{"compound": "ordered PbSn0.5Ge0.5", "space_group": "#115", "system": "uniaxial [110] strain of -3%", "method": "DFT (LDA)", "volume per atom [A^3/atom]": 31.9}
{"compound": "Zn3SnSe3Te", "space_group": "#6", "method": "rVV10", "volume per atom [A^3/atom]": 27.6}
{"compound": "Sn2AuIrZr2", "space_group": "#160", "method": "HSE06@PBE", "remark": "doubtful: the k-points may have missed a band edge, or a crossing of bands", "calculated bandgap [eV]": 1.47}
{"compound": "TiGeO4", "space_group": "#65", "system": "in the SnGeO4 lattice", "method": "DFT-PBE", "polycrystalline shear modulus in the Voigt-Reuss-Hill approximation [GPa]": 94.28, "E_VRH [GPa]": 228.7, "ν (Hill average)": 0.213, "aggregate compressional wave velocity V_P [km s⁻¹]": 7.512, "transverse sound velocity v_t of the polycrystalline aggregate [km s⁻¹]": 4.539}
{"compound": "Al2LuLaO6", "space_group": "#121", "system": "+2% (001) biaxial strain", "method": "MACE-MPA-0 (machine-learned potential)", "volume per atom [A^3/atom]": 10.9}
{"compound": "delta′-NbN", "space_group": "P63/mmc", "system": "at 5 GPa", "method": "PET-OMAD-S (machine-learned potential)", "volume per atom [A^3/atom]": 10.3, "experiment": "NbN (P63/mmc) at ambient pressure: volume = 10.55 Å³/atom (diffraction)"}
{"compound": "ReSSe", "space_group": "#164", "method": "rSCAN", "average DOS within approximately ±0.2 eV of the Fermi level [states/eV per atom]": 0.632}
{"compound": "AlGe2TaO6", "space_group": "#225", "system": "at p = 4 GPa", "method": "DFT (LDA)", "a-axis length [Å]": 7.555, "density [g/cm^3]": 6.919, "mean nearest-neighbour (NN) spacing [Å]": 2.013, "d_min(Ge–first shell) [Å]": 2.672, "distance from Ge to its farthest first-shell neighbor [Å]": 2.672, "relative volume change [%]": -1.817}
{"compound": "ordered CuGa0.5Al0.5O2", "space_group": "#12", "system": "-1.5% (001) biaxial strain", "method": "DFT-PBE", "elastic strain energy [meV atom⁻¹]": 6.503}
{"compound": "ordered Si0.5Ge0.5", "space_group": "#164", "method": "DFT-PBE", "remark": "without LO-TO splitting", "ω_max(Γ) [1/cm]": 469, "experiment": "Si0.5Ge0.5 (diamond-type random alloy, Fd-3m): highest zone-centre phonon = 490 cm⁻¹ (film, 300 K, Raman scattering)"}
{"compound": "Sc3In2N5", "space_group": "R-3m", "system": "+3% biaxial strain in the (0001) plane", "method": "WC", "calculated bandgap [eV]": 1.23}
{"compound": "LaLuGa2O6", "space_group": "I-42m", "method": "DFT (LDA)", "remark": "doubtful: it includes the strain energy of another functional's geometry", "ΔH_f [eV/atom]": -3.02}
{"compound": "ordered Ge0.25Si0.75O2", "space_group": "#12", "system": "+0.5% (100) biaxial strain", "method": "CHGNet 0.3.0 (machine-learned potential)", "volume per atom [A^3/atom]": 8.5}
{"compound": "ordered Sc0.5In0.5N", "space_group": "#123", "system": "+1.5% [001] uniaxial strain, lateral dimensions fixed", "method": "DFT-PBEsol", "electron effective mass [m₀]": 0.11}
{"compound": "α-disodium disulfide", "system": "at p = 0.5 GPa", "method": "DFT-PBE", "a-axis length [Å]": 7.625, "lattice constant c [Å]": 5.351, "density [g/cm^3]": 2.035, "mean nearest-neighbour (NN) spacing [Å]": 2.514, "d_min(S–first shell) [Å]": 2.134, "distance from S to its farthest first-shell neighbor [Å]": 2.153, "experiment": "NaS (α, Na2O2 type, P-62m) at ambient pressure: density = 2.01 g/cm³; NaS (P-62m) at ambient pressure: a = 7.629, c = 5.394 Å (X-ray rotation and powder photographs)"}
{"compound": "Heusler GaPd2Li", "space_group": "#225", "method": "DFT-r2SCAN", "frequency of the lowest Γ-point optical mode (negative values denote imaginary frequencies) [1/cm]": 143.2}
{"compound": "SnBr4", "space_group": "P-43m", "method": "PET-OMat-S+D3(BJ) (machine-learned potential)", "bulk elastic modulus [GPa]": 6}
{"compound": "ordered Hf0.5Zr0.5O2", "space_group": "#115", "system": "uniaxial [110] strain of +1.6%", "method": "DFT-PBE", "average electronic part of the relative permittivity": 5.268, "n_avg (long-wavelength limit, mean over directions)": 2.295}
{"compound": "NiMo", "space_group": "#123", "method": "MACE-MPA-0 (machine-learned potential)", "bulk elastic modulus [GPa]": 239}
{"compound": "ordered Cd0.5Hg0.5S0.5Se0.5", "space_group": "#160", "method": "PET-OMAD-S (machine-learned potential)", "frequency of the lowest Γ-point optical mode (negative values denote imaginary frequencies) [1/cm]": 24.26}
{"compound": "Ru2SrGeO6", "space_group": "#123", "system": "at p = 2 GPa", "method": "MACE-MPA-0 (machine-learned potential)", "volume per atom [A^3/atom]": 12.3}
{"compound": "Al3AuCo", "space_group": "#156", "system": "uniaxial [0001] strain of -1%", "method": "DFT (LDA)", "average DOS within approximately ±0.2 eV of the Fermi level [states/eV per atom]": 0.231, "elastic strain energy [meV atom⁻¹]": 1.260, "σ (uniaxial, tension positive) [GPa]": -2.664}
{"compound": "PtRuNb2", "space_group": "#123", "method": "MACE-MPA-0 (machine-learned potential)", "volume per atom [A^3/atom]": 16.5}
{"compound": "AlIn2PSb2", "space_group": "#119", "system": "in the In2AlAsSb2 lattice", "method": "DFT-PBEsol", "remark": "doubtful: the gap is so narrow that the bands may be crossed or inverted", "calculated E_g (direct) [eV]": 0.043}